Computed values

According to the DFT code (rVV10), Mg2(difluoroterephthalate)(difluoroterephthalate)(tetrazine) has an Eb(CF₄) of 26.5 kJ/mol, an Eb(CHF₃) of 37.7 kJ/mol, a LCD of 9.01 Å and a maximum free sphere diameter Df of 7.3 Å.
According to r2SCAN+U, Sr6Ni4Ga2O17 (P-6m2) (no spin) has an E_f of -2.07 eV atom⁻¹.
According to DFT (r2SCAN), NiCuAl3 (P3m1) has a net magnetization of 0.00 μB/atom.
At the DFT-PBE level, the (010) surface plane of zirconium pentatelluride (ZrTe₅) (Cmcm) shows an E_surf of 0.01 J m-2.
According to r2SCAN+rVV10, tungstia (WO₃) (P6₃cm) has an average volume per atom of 15.0 Å3/atom. When WO3 (P21/c) is measured, the volume is 13.24 Å³/atom (diffraction).
At the DFT (r2SCAN) level, a neutral Se vacancy in CuScSe2 (C2/m) (Se-rich) shows a formation energy E_f of 3.42 eV.
According to r2SCAN+rVV10, the (130) surface of RbBaInTe3 (Cmcm) has an E_surf of 0.28 J m-2.
According to DFT (r2SCAN), YAgSn2 (P4/mmm) has a net magnetization of 0.00 μB/atom.
According to DFT (r2SCAN), WB₂P₄ (P6₃mc) has an average volume per atom of 13.7 Å3/atom.
According to DFT (r2SCAN), ZnPdRa (P6₃/mmc) has a net magnetization of 0.00 μB/atom.
At the r2SCAN+rVV10 level, ordered Rb₀.₂₅K₀.₇₅O (C2) shows a net magnetization of 0.00 μB/atom.
According to DFT (r2SCAN), beryllium (Be) (P6₃/mmc) has a K0 of 125 GPa, a shear modulus of 168 GPa and an E of 348 GPa. In experiments on it, the bulk modulus is 110 GPa (hcp, 298 K, annealed), the shear modulus is 138 GPa (polycrystal, 298 K) and the Young's modulus is 287 GPa (293 K).